Within DFT (r2SCAN), Co$_2$Pt$_2$Ni$_3$ in R-3m (-3.6% uniaxial strain along [1-100], other dimensions held) is found to have a calculated energy gap of 0.00 eV. Within DFT (LDA), iridium (-1.5% biaxial strain in the (110) plane) is found to have a volume per atom of 13.5 Å^3/atom. In the lab, unstrained Ir (Fm-3m) shows a volume of 14.15 Å³/atom (diffraction). Within hybrid DFT (HSE06), SbNO in I2$_1$2$_1$2$_1$ is found to have a bulk modulus of 25 GPa. MgFe$_4$Ga$_3$ in R-3m (at 8 GPa) was studied in DFT (r2SCAN), where its average DOS within approximately ±0.2 eV of the Fermi level equals 1.034 states/eV per atom, its spin polarisation in the vicinity of the Fermi level equals -69.83 % and its highest spin magnetic moment among all atomic sites equals 2.320 μ_B. Within MACE-MPA-0 (machine-learned potential), Na3VSe4 in Immm (remark: without LO-TO splitting) is found to have a maximum zone-center phonon frequency (no LO-TO splitting) of 368 cm⁻¹. Within DFT (LDA), Mo$_3$Rh$_2$Cu$_3$ in R32 is found to have an average DOS within approximately ±0.2 eV of the Fermi level of 0.767 states/eV per atom. Within CAM-B3LYP, NaIn$_2$Br$_3$ in C2/m (C2 order with 50% unlike pairs) (remark: doubtful: it includes the strain energy of another functional's geometry) is found to have an E − E(Immm ordering) of -0.282 meV/atom. Hf$_2$RuAl$_3$ in P6$_3$/mmc (+1.2% uniaxial strain along [11-20]) was studied in rMS-RPBEl, where its average DOS within approximately ±0.4 eV of the Fermi level equals 0.737 states/eV per atom. VCr$_2$MgB$_4$ in Pmmm was studied in DFT (r2SCAN), where its bulk modulus equals 198 GPa. Within AM05, HfTa2SiC4 in P3m1 is found to have a calculated energy gap of 0.00 eV. Within DFT (r2SCAN), CsGeS$_3$ in P-1 is found to have a volume per atom of 29.7 Å^3/atom. VFePd$_4$ in Cmmm was studied in DFT (r2SCAN) (remark: doubtful), where its net magnetization equals 0.00 μ_B/atom.